DFT results

Cu3SbSe4 (space group I-42m) was studied in vdW-DF-cx, where its elastic stiffness coefficient c33 equals 81.2 GPa, its elastic stiffness coefficient c44 equals 27.1 GPa and its elastic stiffness coefficient c66 equals 24.4 GPa.
MgCr2O4 (space group Cmcm) was studied in r2SCAN+rVV10, where its elastic stiffness coefficient c33 equals 394 GPa, its elastic stiffness coefficient c44 equals 134 GPa and its elastic stiffness coefficient c66 equals 138 GPa.
AlB2-type CrB2 was studied in rev-vdW-DF2, where its elastic stiffness coefficient c33 equals 443 GPa, its elastic stiffness coefficient c44 equals 153 GPa and its elastic stiffness coefficient c66 equals 236 GPa. Experimentally, it has a C33 of 343.3 GPa (single crystal, 300 K, rectangular parallelepiped resonance), a C44 of 143.1 GPa (single crystal, 300 K, rectangular parallelepiped resonance) and a C66 of 233.2 GPa (single crystal, 300 K, rectangular parallelepiped resonance).
Within LAK, wurtzite ZnS is found to have an elastic stiffness coefficient c33 of 154 GPa, an elastic stiffness coefficient c44 of 32.1 GPa and an elastic stiffness coefficient c66 of 40.6 GPa. Experiment gives ZnS (P63mc) a C33 of 140.8 GPa, a C44 of 28 GPa (single crystal, ultrasonic) and a C66 of 32.4 GPa.
Within r2SCAN+rVV10, CoP3 skutterudite is found to have an elastic stiffness coefficient c33 of 350 GPa, an elastic stiffness coefficient c44 of 126 GPa and an elastic stiffness coefficient c66 of 126 GPa.
Within BEEF-vdW, rock-salt TiN (space group Fm-3m) is found to have an elastic stiffness coefficient c33 of 576 GPa, an elastic stiffness coefficient c44 of 161 GPa and an elastic stiffness coefficient c66 of 161 GPa. Experiment gives it a C44 of 163 GPa (cubic).
zinc-blende CuCl (space group F-43m) was studied in DFT (PBE), where its elastic stiffness coefficient c33 equals 57.1 GPa, its elastic stiffness coefficient c44 equals 16.3 GPa and its elastic stiffness coefficient c66 equals 16.3 GPa. In experiments on it, the C44 is 13.6 GPa (single crystal, 300 K).
Within r2SCAN+D3, rock-salt ZrC (space group Fm-3m) is found to have an elastic stiffness coefficient c33 of 489 GPa, an elastic stiffness coefficient c44 of 167 GPa and an elastic stiffness coefficient c66 of 167 GPa. Experiment gives it a C44 of 160 GPa (roughly, at room temperature, from phonon dispersion curves).
Within BEEF-vdW, zircon-type LuPO4 (space group I41/amd) is found to have an elastic stiffness coefficient c33 of 352 GPa, an elastic stiffness coefficient c44 of 76.0 GPa and an elastic stiffness coefficient c66 of 21.9 GPa. Measurements on it find a C33 of 382 GPa (Brillouin scattering), a C44 of 84.6 GPa (Brillouin scattering) and a C66 of 21.7 GPa (Brillouin scattering).
Within r2SCAN+D3, gamma TiAl is found to have an elastic stiffness coefficient c33 of 191 GPa, an elastic stiffness coefficient c44 of 132 GPa and an elastic stiffness coefficient c66 of 49.8 GPa.
ZnGa2O4 spinel was studied in revPBE, where its elastic stiffness coefficient c33 equals 220 GPa, its elastic stiffness coefficient c44 equals 104 GPa and its elastic stiffness coefficient c66 equals 104 GPa.
Within HSEsol, LiF (space group Fm-3m) is found to have an elastic stiffness coefficient c33 of 138 GPa, an elastic stiffness coefficient c44 of 67.6 GPa and an elastic stiffness coefficient c66 of 67.6 GPa. Experiment gives it a C44 of 64.9 GPa (rock salt).
Within PBE0, chalcopyrite AgGaS2 (space group I-42d) is found to have an elastic stiffness coefficient c33 of 79.4 GPa, an elastic stiffness coefficient c44 of 28.8 GPa and an elastic stiffness coefficient c66 of 33.9 GPa. In the lab, AgGaS2 (I-42d) shows a C33 of 75.8 GPa (tetragonal, single crystal, 298 K), a C44 of 24.9 GPa (average of published measurements) and a C66 of 30.8 GPa (chalcopyrite, Brillouin scattering).
Within revPBE+D3, rock-salt BaSe (space group Fm-3m) is found to have an elastic stiffness coefficient c33 of 92.6 GPa, an elastic stiffness coefficient c44 of 14.0 GPa and an elastic stiffness coefficient c66 of 14.0 GPa.
C11b MoSi2 was studied in DFT (LDA), where its elastic stiffness coefficient c33 equals 538 GPa, its elastic stiffness coefficient c44 equals 209 GPa and its elastic stiffness coefficient c66 equals 205 GPa. When it is measured, the C33 is 514.5 GPa, the C44 is 204.2 GPa and the C66 is 200 GPa (C11b, single crystal, 0 K values).
filled skutterudite CeOs4P12 was studied in r2SCAN+D3, where its elastic stiffness coefficient c33 equals 378 GPa, its elastic stiffness coefficient c44 equals 132 GPa and its elastic stiffness coefficient c66 equals 132 GPa.
hexagonal ReB2 (space group P63/mmc) was studied in BLYP, where its elastic stiffness coefficient c33 equals 933 GPa, its elastic stiffness coefficient c44 equals 224 GPa and its elastic stiffness coefficient c66 equals 231 GPa. Measurements on it find a C33 of 1023 GPa (hexagonal ReB2 type, 295 K, resonant ultrasound spectroscopy), a C44 of 269 GPa (hexagonal ReB2 type, 295 K, resonant ultrasound spectroscopy) and a C66 of 241 GPa (hexagonal ReB2 type, 295 K, resonant ultrasound spectroscopy).
Within DFT (r2SCAN), Ta4AlC3 MAX phase is found to have an elastic stiffness coefficient c33 of 396 GPa and an elastic stiffness coefficient c66 of 154 GPa.
α-CsCl (space group Pm-3m) was studied in BEEF-vdW, where its elastic stiffness coefficient c33 equals 30.8 GPa, its elastic stiffness coefficient c44 equals 4.0 GPa and its elastic stiffness coefficient c66 equals 4.0 GPa. Experiment gives it a C44 of 8 GPa (single crystal, 293 K, ultrasonic).
Within AM05, fcc Ag is found to have an elastic stiffness coefficient c33 of 141 GPa, an elastic stiffness coefficient c44 of 54.4 GPa and an elastic stiffness coefficient c66 of 54.4 GPa. In experiments on it, the C44 is 46 GPa (fcc, single crystal).
Within revPBE+D3, Mg48Si34O85(OH)62 (space group Pm) is found to have an elastic stiffness coefficient c33 of 172 GPa, an elastic stiffness coefficient c44 of 65.9 GPa and an elastic stiffness coefficient c66 of 16.8 GPa.
PbBrF (space group P4/nmm) was studied in r2SCAN+rVV10, where its elastic stiffness coefficient c33 equals 48.7 GPa, its elastic stiffness coefficient c44 equals 23.1 GPa and its elastic stiffness coefficient c66 equals 32.7 GPa.
Within revPBE, sursassite Mn2Al3Si3O11(OH)3 is found to have an elastic stiffness coefficient c33 of 230 GPa, an elastic stiffness coefficient c44 of 45.1 GPa and an elastic stiffness coefficient c66 of 80.2 GPa.
CaB6 (space group Pm-3m) was studied in r2SCANh, where its elastic stiffness coefficient c33 equals 461 GPa, its elastic stiffness coefficient c44 equals 46.8 GPa and its elastic stiffness coefficient c66 equals 46.8 GPa.
titanite-type CaSi2O5 was studied in B3LYP, where its elastic stiffness coefficient c33 equals 364 GPa, its elastic stiffness coefficient c44 equals 41.2 GPa and its elastic stiffness coefficient c66 equals 96.8 GPa.
yttrium aluminum garnet (Y3Al5O12) was studied in DFT (LDA), where its elastic stiffness coefficient c33 equals 344 GPa, its elastic stiffness coefficient c44 equals 112 GPa and its elastic stiffness coefficient c66 equals 112 GPa. Experimentally, it has a C44 of 115 GPa (garnet, single crystal, 298 K).
B1 SmTe (4f electrons in the valence) was studied in PBEsol+U, where its elastic stiffness coefficient c33 equals 97.7 GPa, its elastic stiffness coefficient c44 equals 15.7 GPa and its elastic stiffness coefficient c66 equals 15.7 GPa.
Within HSE06+D3, trigonal Mg3Bi2 is found to have an elastic stiffness coefficient c33 of 88.1 GPa, an elastic stiffness coefficient c44 of 20.5 GPa and an elastic stiffness coefficient c66 of 18.4 GPa.
calcite-type MnCO3 was studied in vdW-DF2, where its elastic stiffness coefficient c33 equals 112 GPa, its elastic stiffness coefficient c44 equals 35.1 GPa and its elastic stiffness coefficient c66 equals 52.5 GPa. In the lab, MnCO3 (R-3c) shows a C33 of 133 GPa (Brillouin scattering), a C44 of 44.5 GPa (Brillouin scattering) and a C66 of 66 GPa (Brillouin scattering).
Within r2SCAN+D4, BiCuOSe (space group P4/nmm) is found to have an elastic stiffness coefficient c33 of 110 GPa, an elastic stiffness coefficient c44 of 30.2 GPa and an elastic stiffness coefficient c66 of 46.5 GPa.
spherocobaltite (CoCO3) was studied in r2SCAN0, where its elastic stiffness coefficient c33 equals 168 GPa, its elastic stiffness coefficient c44 equals 58.5 GPa and its elastic stiffness coefficient c66 equals 83.2 GPa.
Ca2CuO3 (space group Immm) was studied in RPBE, where its elastic stiffness coefficient c33 equals 217 GPa, its elastic stiffness coefficient c44 equals 94.8 GPa and its elastic stiffness coefficient c66 equals 27.1 GPa.